Simulation summary

Within MACE-MPA-0 (machine-learned potential), monoclinic Li8SrMgB4O12 [No. 10] is found to have a formation energy of -2.52 eV per atom.
rhombohedral ordered Ga0.5Al0.5P0.5Sb0.5 [No. 160] was studied in PBE, where its formation energy equals -0.23 eV per atom.
In3As2Sb [P3m1] was studied in PET-OMat-S (machine-learned potential), where its volume equals 31.9 Å³ per atom.
Within PET-MAD-S 1.6 (machine-learned potential), monoclinic SnSi2CGe2 [No. 8] (+2.4% biaxial strain in the (001) plane) is found to have an energy relative to the unstrained cell of 11.05 meV/atom and a mean in-plane stress, positive in tension of 3.786 GPa.
Within r²SCAN, orthorhombic TiWO5 [No. 26] (remark: doubtful: it includes the strain energy of another functional's geometry) is found to have a formation energy of -2.53 eV per atom.
trigonal WNbS2Se2 [No. 156] (+0.8% biaxial strain in the (0001) plane) was studied in PBE+D3(BJ), where its density of states within about 0.2 eV of the Fermi level equals 0.473 states/eV per atom.
Within TPSS, TaW2N3 [R32] (+2% biaxial strain in the (0001) plane) is found to have a density of states within about 0.2 eV of the Fermi level of 0.481 states/eV per atom.
An isolated sheet of SnPtSe4 (-1.2% uniaxial strain in its plane, at right angles to a shortest lattice vector) was studied in PBE, where its calculated band gap equals 0.86 eV.
tetragonal CaHfAu2Sn4 [No. 123] was studied in rSCAN (remark: doubtful: it includes the strain energy of another functional's geometry), where its formation energy equals -0.29 eV per atom.
Within PBEsol, rhombohedral Li3Zr2Ir3B [No. 160] is found to have a lattice constant a of 5.686 Å, a lattice constant c of 13.27 Å, a density of 10.60 g/cm³, a mean distance to the nearest neighbour of 2.223 Å, a shortest distance from Zr to its first shell of neighbours of 2.634 Å and a longest distance from Zr to its first shell of neighbours of 2.921 Å.
Within PBE, tetragonal Sr2TiNbO6 [No. 87] is found to have a density of states within about 0.2 eV of the Fermi level of 0.226 states/eV per atom.
rhombohedral silver indium selenide [No. 166] (+0.8% uniaxial strain along [1-100]) was studied in PBEsol, where its density of states within about 0.2 eV of the Fermi level equals 0.360 states/eV per atom, its mean Fermi velocity equals 4.786 10⁵ m/s, its energy relative to the unstrained cell equals 0.274 meV/atom and its uniaxial stress, positive in tension equals 0.545 GPa.
Within PBEsol, orthorhombic ordered SrHf0.5Ti0.5O3 [No. 38] is found to have a longest distance from Sr to its first shell of neighbours of 3.092 Å.
Within LDA, an isolated sheet of HfSn2SSe5 (+0.75% biaxial strain in its plane) is found to have an electron affinity of 5.77 eV.
Within r²SCAN, Sr2HfRuO6 [P4/mmm] is found to have a density of states within about 0.2 eV of the Fermi level of 0.193 states/eV per atom and a largest spin moment on one atom of 1.143 μB.
anatase TiO2 [I41/amd] (+1% uniaxial strain along [110]) was studied in PET-OMat-S+D3(BJ) (machine-learned potential), where its volume equals 11.5 Å³ per atom. In the lab, unstrained TiO2 (I41/amd) shows a volume of 11.17 Å³/atom (diffraction).
Within HSE06@PBE, In3Ga5N8 [Pm] (+1.5% biaxial strain in the (001) plane) is found to have a calculated band gap of 1.79 eV.
Within PET-OMat-S (machine-learned potential), hexagonal ordered Zr0.5Hf0.5N [No. 187] is found to have a volume of 11.9 Å³ per atom.
Within PET-OMAD-S (machine-learned potential), MgAu2SnS4 [I-4] (remark: without LO-TO splitting) is found to have a highest zone-center phonon frequency of 334 cm⁻¹.
Within PBEsol, rhombohedral Ge5HfN8 [No. 166] is found to have a mean electron effective mass of 0.17 electron masses.
Within PBE, wurtzite MgO [P63mc] is found to have a volume of 12.1 Å³ per atom. As measured, MgO (Fm-3m) has a volume of 9.34 Å³/atom (diffraction).
Within Stillinger-Weber (force field), rhombohedral Cd7S4Se3 [No. 160] is found to have a shear modulus (Hill average) of 36.64 GPa, a Young's modulus (Hill average) of 90.73 GPa, an elastic constant C11 of 109.4 GPa, an elastic constant C12 of 33.76 GPa, an elastic constant C13 of 30.10 GPa and an elastic constant C33 of 113.1 GPa.
W2CoPt [Pmm2] (at 2 GPa) was studied in LDA, where its volume equals 13.7 Å³ per atom.
trigonal Sc2GaN3 [No. 164] (+1.2% biaxial strain in the (0001) plane) was studied in PET-MAD-S 1.6 (machine-learned potential), where its energy relative to the unstrained cell equals 4.865 meV/atom and its mean in-plane stress, positive in tension equals 5.982 GPa.